Benchmark for C7H3N2O6Rb (C2/c)

Volume. Experiment gives 12.74 Å³/atom (293 K, diffraction). Calculations give 11.96 Å³/atom with r2SCAN+rVV10.